formula, space group, case, measured, theory, remark, result
Al₆As₅P (100) surface, C2, t_film = 12.0 Å, -, DFT-LDA, -, EA 4.57 eV
BrFILa, R3m, "Cl dopant on an I site (Cl_I), 1-in-7 replacement", -, HSE06+D3(BJ), -, substitution energy E_sub -0.66 eV
NiAu2Ga2, P3m1, -, -, HISS, -, DOS near E_F (about ±0.4 eV) 0.298 states/eV per atom
Z-phase CrNTa (100) surface, -, t_film = 4.5 Å, -, GGA-PBEsol, doubtful, surface energy per unit area 3.46 J/m2
Ir₅MgW₄ (110) surface, P4/mmm, t_film = 5.9 Å, -, rev-vdW-DF2, doubtful: it includes the strain energy of another functional's geometry, surface energy per unit area 3.38 J/m2
NbCr2, I41/amd, -, -, AM05, -, DOS near E_F (about ±0.4 eV) 1.128 states/eV per atom
LaSF, Pnma, "Cl substituting for F, 1 in 8", undoped LaSF (P4/nmm): band gap = 2.8 eV (optical absorption edge), TASK, -, calculated largest energy gap near the Fermi level 4.145 eV; calculated E_LUMO − E_HOMO 4.145 eV
Ga3AlB3N7, R3m, -, -, SevenNet-0 (machine-learned potential), -, compression modulus 243 GPa
TiRu6Al5, I4/mmm, "neutral Al-on-Ru antisite (next to 6 Al and 2 Ti), 24-atom cell, from the pure elements", -, GGA-PBEsol, -, formation energy E_f 0.01 eV
Al₅CoSc, P4/mmm, "Fe dopant on a Co site (Fe_Co), 1-in-4 replacement", -, r²SCAN, -, DOS near E_F (about ±0.4 eV) 0.336 states/eV per atom
AlRu₄Ti₅, P4/mmm, "neutral H at an interstitial site (Hᵢ), 40-atom supercell", -, HSE, -, DOS near E_F (about ±0.4 eV) 0.312 states/eV per atom
CoNb₂Rh, C2/m, -, -, r2SCAN+rVV10, -, DOS near E_F (about ±0.4 eV) 0.967 states/eV per atom
As₂MnSc₆ (101̄0) surface, P6̄2m, t_film = 18.7 Å, -, HSE, -, DOS near E_F (about ±0.2 eV) 0.483 states/eV per atom
Ga₁₉N₉P₁₂Pb₂, P1, dopants on nearby sites, -, PET-OMat-S (machine-learned potential), "doubtful: the cells may differ in a second way, such as a distortion that only some of them made, so their differences needn't come from the stated change", pair binding energy (negative = bound) -2.106 eV
ScPt7, Fm-3m, "Au substituting for Pt (next to 10 Pt and 2 Sc), 1 in 28", -, rMS-RPBEl, -, DOS near E_F (about ±0.4 eV) 0.928 states/eV per atom
Cu₂Pt₃, P4/m, -, -, MACE-MPA-0 (machine-learned potential), without LO-TO splitting, highest-frequency Γ mode without LO–TO splitting 190 cm⁻¹